{"formula": "rhombohedral FeLaO3", "sg": "R-3c, No. 167", "xc": "DFT-PBEsol", "average DOS within approximately ±0.2 eV of the Fermi level [states/eV per atom]": 0.549, "spin polarisation in the vicinity of the Fermi level [%]": -63.88, "highest spin magnetic moment among all atomic sites [μB]": 2.551, "energy relative to the Pm-3m phase [meV atom⁻¹]": -13.88, "experiment": "FeLaO3 (Pnma): ordered moment 4 μB (for Fe, 290 K, neutron powder diffraction)"}
{"formula": "monoclinic AlAs2Bi2Ga2In", "sg": "Pm, No. 6", "xc": "DFT-HSE06", "remark": "doubtful: the step to a band edge, which was taken from another method's bands, may not hold here", "calculated electronic band gap [eV]": 0.00}